Calculated properties

## tetragonal Mo1 O8 Si1 Ta2 (P$\bar{4}$m2, no. 115)
DFT-PBE results
volume: 10.5 Å³ per atom

## orthorhombic scandium orthotantalate (ScTaO$_4$) (Pnc2, no. 30), -1.6% uniaxial strain along [001]
MACE-MPA-0 (machine-learned potential) results
volume: 11.9 Å³ per atom

## hexagonal ordered W$_{0.5}$Mo$_{0.5}$STe (P$\bar{6}$m2, no. 187)
rev-vdW-DF2 results
volume: 21.3 Å³ per atom

## monoclinic C3 Ge1 Si3 Sn1 (Pm, no. 6), -2.4% biaxial strain in the (010) plane
DFT (LDA) results
volume: 13.2 Å³ per atom

## trigonal C1 N2 Ti3 (P$\bar{3}$m1, no. 164), +1.5% biaxial strain in the (0001) plane
DFT-PBE results
volume: 10.0 Å³ per atom

## Pb2CoWS6 (Fm-3m), at 8 GPa
DFT-PBE results
volume: 18.9 Å³ per atom

## trigonal lanthanum silver oxysulfide (LaAgOS) (P3m1, no. 156), +1.2% uniaxial strain along [1-100]
DFT-PBEsol results
volume: 21.4 Å³ per atom
observed: unstrained LaAgOS (P4/nmm): volume 18.53 Å³/atom (diffraction)

## cubic Ga3 O4 (Fd$\bar{3}$m, no. 227), +1.6% uniaxial strain along [001]
GFN1-xTB (tight binding) results
volume: 11.8 Å³ per atom

## tetragonal O6 Sn1 Sr2 Ti1 (I4/m, no. 87), -2.4% biaxial strain in the (001) plane
rigid-ion Morse (force field) results
volume: 12.4 Å³ per atom

## trigonal As3 Ga5 In1 Sb3 (P3m1, no. 156)
DFT (LDA) results
volume: 25.8 Å³ per atom

## rhombohedral ordered PbSe$_{0.5}$Te$_{0.5}$ (R$\bar{3}$m, no. 166)
DFT-PBEsol results
volume: 30.8 Å³ per atom

## HfGeTe4 (Cmc21)
DFT-r2SCAN results
volume: 31.0 Å³ per atom
observed: volume 29.03 Å³/atom (290 K, diffraction)